First-principles data

With DFT-PBEsol, we obtain for tetragonal lanthanum vanadate in I41/a (remark: without LO-TO splitting) a maximum zone-center phonon frequency (no LO-TO splitting) of 835 cm-1. In the lab, LaVO4 (monazite, P21/c) shows a highest zone-centre phonon of 881 cm⁻¹ (infrared).
Calculations on rhombohedral strontium nitride bromide in R3m with PET-OMat-S (machine-learned potential) (remark: without LO-TO splitting) yield a maximum zone-center phonon frequency (no LO-TO splitting) of 364 cm-1.
Calculations on hexagonal KAgTe in P63/mmc with WC (remark: without LO-TO splitting) yield a maximum zone-center phonon frequency (no LO-TO splitting) of 147 cm-1.
Calculations on PbGaAlS4 in P4/nbm with MACE-MPA-0 (machine-learned potential) (remark: without LO-TO splitting) yield a maximum zone-center phonon frequency (no LO-TO splitting) of 441 cm-1.
Calculations on tetragonal VGeO4 in I-4 with DFT-HSE06 (remark: without LO-TO splitting) yield a maximum zone-center phonon frequency (no LO-TO splitting) of 966 cm-1.
With DFT-PBEsol, we obtain for orthorhombic Ti2RuMoN2 in Imm2 (remark: without LO-TO splitting) a maximum zone-center phonon frequency (no LO-TO splitting) of 630 cm-1.
Calculations on monoclinic ScAlCl6 in C2 (on the lattice of YAlCl6) with optB88-vdW (remark: without LO-TO splitting) yield a maximum zone-center phonon frequency (no LO-TO splitting) of 368 cm-1.
With DFT-HSE06, we obtain for ilmenite-type sodium manganese trichloride (-3% biaxial strain in the (11-20) plane) (remark: without LO-TO splitting) a maximum zone-center phonon frequency (no LO-TO splitting) of 251 cm-1.
Calculations on Pd2In3 in P-3m1 (-2.4% biaxial strain in the (0001) plane, other dimensions held) with HSE03 (remark: doubtful: the k-mesh, or the interpolation on it, may be too coarse; without LO-TO splitting) yield a maximum zone-center phonon frequency (no LO-TO splitting) of 193 cm-1.
Calculations on orthorhombic BaTi2N3 in Immm with DFT-PBEsol (remark: without LO-TO splitting) yield a maximum zone-center phonon frequency (no LO-TO splitting) of 575 cm-1.
With DFT-PBEsol, we obtain for orthorhombic Ni2PdS4 in Cmmm (at 6 GPa) (remark: without LO-TO splitting) a maximum zone-center phonon frequency (no LO-TO splitting) of 322 cm-1.
Calculations on orthorhombic zirconium monogermanide in Cmcm (+1.5% biaxial strain in the (001) plane) with HSE12 (remark: without LO-TO splitting) yield a maximum zone-center phonon frequency (no LO-TO splitting) of 256 cm-1.
Calculations on monoclinic Ba2SrPbPt2O6 in Cm with DFT-HSE06 (remark: without LO-TO splitting) yield a maximum zone-center phonon frequency (no LO-TO splitting) of 604 cm-1.
Calculations on Hf2ZrS6 in Cm (+2% uniaxial strain along [100], other dimensions held) with DFT-PBEsol (remark: without LO-TO splitting) yield a maximum zone-center phonon frequency (no LO-TO splitting) of 392 cm-1.
Calculations on tetragonal TaAgPtZn in I-4m2 with DFT-r2SCAN (remark: without LO-TO splitting) yield a maximum zone-center phonon frequency (no LO-TO splitting) of 170 cm-1.
With DFT-r2SCAN, we obtain for tetragonal KRbRuO2Cl4 in I-4m2 (remark: without LO-TO splitting) a maximum zone-center phonon frequency (no LO-TO splitting) of 911 cm-1.
With DFT-r2SCAN, we obtain for tetragonal MgZnSeS in I41md (remark: without LO-TO splitting) a maximum zone-center phonon frequency (no LO-TO splitting) of 282 cm-1.
With PET-OMAD-S+D3(BJ) (machine-learned potential), we obtain for hydrogen bromide phase III (at 1 GPa) (remark: without LO-TO splitting) a maximum zone-center phonon frequency (no LO-TO splitting) of 1818 cm-1.
With PBEsol+U, we obtain for cubic gallium vanadate in F-43m (remark: without LO-TO splitting) a maximum zone-center phonon frequency (no LO-TO splitting) of 1013 cm-1.
Calculations on rhombohedral PbZn4S4Te in R3m with PET-MAD-S 1.6 (machine-learned potential) (remark: without LO-TO splitting) yield a maximum zone-center phonon frequency (no LO-TO splitting) of 327 cm-1.
With DFT-PBEsol, we obtain for Y2ZrAl6 in P6/mmm (remark: without LO-TO splitting) a maximum zone-center phonon frequency (no LO-TO splitting) of 413 cm-1.
With DFT-r2SCAN, we obtain for tetragonal MgCdSn2As4 in I-4 (remark: without LO-TO splitting) a maximum zone-center phonon frequency (no LO-TO splitting) of 287 cm-1.
With r2SCAN+D3(BJ), we obtain for monoclinic KSnFI2 in P21/m (-1.5% biaxial strain in the (001) plane) (remark: without LO-TO splitting) a maximum zone-center phonon frequency (no LO-TO splitting) of 406 cm-1.
Calculations on hexagonal RuCuAl2 in P63mc with DFT-PBEsol (remark: without LO-TO splitting) yield a maximum zone-center phonon frequency (no LO-TO splitting) of 376 cm-1.
With DFT-PBEsol, we obtain for rhombohedral magnesium orthovanadate in R-3m (remark: without LO-TO splitting) a maximum zone-center phonon frequency (no LO-TO splitting) of 860 cm-1.
Calculations on rhombohedral CsRbHCl in R3m (+1.6% biaxial strain in the (0001) plane) with DFT-HSE06 (remark: without LO-TO splitting) yield a maximum zone-center phonon frequency (no LO-TO splitting) of 527 cm-1.
With DFT-r2SCAN, we obtain for trigonal ordered MgS0.5Te0.5 in P3m1 (remark: without LO-TO splitting) a maximum zone-center phonon frequency (no LO-TO splitting) of 349 cm-1.
With DFT-HSE06, we obtain for tetragonal Mo2Ni in I4/mcm (on the lattice of Ta2Ni) (remark: without LO-TO splitting) a maximum zone-center phonon frequency (no LO-TO splitting) of 291 cm-1.
With DFT-PBEsol, we obtain for WC-type ruthenium monoboride (remark: without LO-TO splitting) a maximum zone-center phonon frequency (no LO-TO splitting) of 558 cm-1.
Calculations on Mg3Cd4S5Se2 in R3m with PET-OMAD-S (machine-learned potential) (remark: without LO-TO splitting) yield a maximum zone-center phonon frequency (no LO-TO splitting) of 365 cm-1.
Calculations on orthorhombic Hg2Cd3S2Te3 in Imm2 (on the lattice of Hg2Zn3S2Te3) with DFT-PBEsol (remark: without LO-TO splitting) yield a maximum zone-center phonon frequency (no LO-TO splitting) of 308 cm-1.
Calculations on rhombohedral InAl3BAs5 in R3m with PET-OMat-S (machine-learned potential) (remark: without LO-TO splitting) yield a maximum zone-center phonon frequency (no LO-TO splitting) of 607 cm-1.